r2SCAN meta-GGA predicts that SrLu2O4 [Fd-3m] has an average volume per atom of 16 A^3/atom.
r2SCAN+rVV10 gives EuAgBi [P6_3/mmc] an average volume per atom of 28 A^3/atom. Experiment gives EuAgBi (P63/mmc) a volume of 27.94 Å³/atom (diffraction).
r2SCAN meta-GGA predicts that Sr3MgZrO6 [R-3c] has an average volume per atom of 14 A^3/atom.
r2SCAN meta-GGA gives YTeF [P4/nmm] an average volume per atom of 23 A^3/atom.
r2SCAN+rVV10 gives copper tantalum nitride [P6_3/mmc] an average volume per atom of 12 A^3/atom. As measured, CuTaN2 (R-3m) has a volume of 12.38 Å³/atom (293 K, diffraction).
r2SCAN meta-GGA gives Pb2OSe [Pnma] an average volume per atom of 25 A^3/atom.
r2SCAN meta-GGA gives cubic perovskite caesium magnesium fluoride an average volume per atom of 15 A^3/atom.
rev-vdW-DF2 predicts that Ba2LaN2 [R-3m] has an average volume per atom of 27 A^3/atom.